Calculated properties

| compound | space group | case | method | result | measured |
|---|---|---|---|---|---|
| cubic SrTiO3 | Pm-3m | - | PBE+D2 | volume 12.0 Å³/atom | volume 11.91 Å³/atom (diffraction) |
| As2 Se1 Te2 | - | freestanding sheet | BLYP | electron affinity 3.74 eV | - |
| collapsed tetragonal Ca122 | - | - | GGA-PBEsol | energy of formation -0.60 eV/atom | - |
| monoclinic Hf1 S2 Se1 Te1 Zr1 | Pm, No. 6 | -3.6% isotropic strain within the (001) plane | CHGNet 0.3.0+D3(BJ) (machine-learned potential) | energy relative to the unstrained cell 8.974 meV/atom; mean in-plane stress, positive in tension -1.772 GPa | - |